DFT results

## AsK2Li (No. 160), on the lattice of K2LiSb
TASK results
computed smallest direct gap: 2.024 eV

## Pt2Mo-type MoNi2
DFT-LDA results
remark: doubtful: it includes the strain energy of another functional's geometry
formation energy: -0.12 eV/atom

## cupric oxide (No. 131)
r2SCAN meta-GGA results
density of states within about 0.2 eV of the Fermi level: 0.541 states/eV per atom
mean Fermi velocity: 3.051 10⁵ m/s

## AlInTi4 (No. 187)
WC results
density of states within about 0.2 eV of the Fermi level: 1.197 states/eV per atom

## CsHS (P21/m), +1% biaxial strain in the (010) plane, other dimensions held
r2SCAN meta-GGA results
remark: without LO-TO splitting
highest zone-center phonon frequency: 2661 cm-1

## AuCuZnZr (No. 216)
SCAN results
computed band gap: 0.00 eV

## MoW5 (No. 123)
DFT (PBEsol) results
resistivity times mean free path, ρλ (along c): 7.852 10⁻¹⁶ Ω m²

## Cd3ZnS4 (Pmm2)
DFT (PBEsol) results
formation energy: -0.68 eV/atom

## Ir6SiGe (I-42m), +1.5% uniaxial strain along [001]
DFT (PBEsol) results
volume: 13.9 Å³/atom

## GaInN6Y4 (No. 8)
MACE-MPA-0 (machine-learned potential) results
volume: 16.2 Å³/atom

## Cu2FeO6Sr3 (No. 12)
HSE06 hybrid DFT results
formation energy: -1.88 eV/atom

## Lu2MgO4 (No. 227)
HSE06 hybrid DFT results
computed band gap: 5.43 eV

## Al2InP2Sb (No. 119), at 4 GPa
DFT (PBEsol) results
volume: 23.5 Å³/atom

## AsPdS4V2 (No. 164)
r2SCAN+SOC results
formation energy: -0.75 eV/atom

## Cu3Au-type Pt3Ti
r2SCAN meta-GGA results
lowest optical phonon at the zone centre (negative if imaginary): 101.8 cm⁻¹

## MgO5V2 (No. 63)
TASK results
largest spin moment on one atom: 1.133 μB

## NiSn2 (No. 166), on the lattice of AuSn2
r2SCAN meta-GGA results
mean distance to the nearest neighbour: 2.870 Å
mean distance from the Ni site to its 8 nearest neighbours: 2.912 Å

## antiperovskite Sc3InN (Pm-3m), -2.4% uniaxial strain along [110]
DFT (PBEsol) results
remark: without LO-TO splitting
highest zone-center phonon frequency: 516 cm-1

## Bi2ClInTe4 (No. 12)
PET-MAD-S 1.6 (machine-learned potential) results
shear modulus (Hill average): 11.29 GPa
Young's modulus (Hill average): 29.23 GPa
highest zone-centre vibration of the computed cell: 171.6 cm⁻¹
Poisson's ratio (Hill average): 0.294
longitudinal speed of sound in a polycrystal: 2.406 km/s
transverse speed of sound in a polycrystal: 1.300 km/s

## TiPtCu2 (P4/mmm)
PET-OMat-S (machine-learned potential) results
volume: 14.0 Å³/atom

## Hf3InN4 (No. 221)
r2SCAN meta-GGA results
bulk modulus: 242 GPa

## scandia (No. 60)
DFT (PBEsol) results
volume: 11.1 Å³/atom
experimental value: Sc2O3 (Ia-3): volume = 11.96 Å³/atom (diffraction)

## SSe3Sr4 (No. 221)
DFT (PBEsol) results
volume: 29.1 Å³/atom

## Ti2WAl5 (Pmmm)
HSE12s results
remark: without LO-TO splitting
highest zone-center phonon frequency: 372 cm-1

## BPd2 (No. 58), -3.6% biaxial strain in the (100) plane
HSE06 hybrid DFT results
density of states within about 0.2 eV of the Fermi level: 0.199 states/eV per atom
energy relative to the unstrained cell: 19.81 meV/atom
mean in-plane stress, positive in tension: -7.656 GPa

## Co4MoTa (No. 216)
HSE06 hybrid DFT results
remark: doubtful: a missing or small moment may come from starting with too little spin, or none
formation energy: 0.52 eV/atom

## 1T-hafnium diselenide (No. 164)
r2SCAN+D3(BJ) results
mean lattice thermal conductivity at 300 K: 8.462 W/(m K)
lattice thermal conductivity across the c axis at 300 K: 11.73 W/(m K)
mean lattice thermal conductivity at 300 K with a single isotope of each element: 8.553 W/(m K)

## HfPd2 (No. 70)
BEEF-vdW results
density of states within about 0.2 eV of the Fermi level: 0.339 states/eV per atom

## cubic Sr2Si (Fm-3m), -1.6% biaxial strain in the (001) plane
vdW-DF-cx results
energy relative to the unstrained cell: 4.383 meV/atom
mean in-plane stress, positive in tension: -1.264 GPa

## aluminum monoxycarbide (No. 122)
HSE06+BSE results
refractive index at 589 nm with excitons: 2.435
experimental value: Al2CO (hexagonal, P63mc): refractive index = 2.16 (at 589 nm, along c)

## SSb4SeTe4 (No. 8)
SevenNet-0+D3(BJ) (machine-learned potential) results
formation energy: -0.18 eV/atom

## Cd4LaY (No. 216)
WC results
volume: 23.9 Å³/atom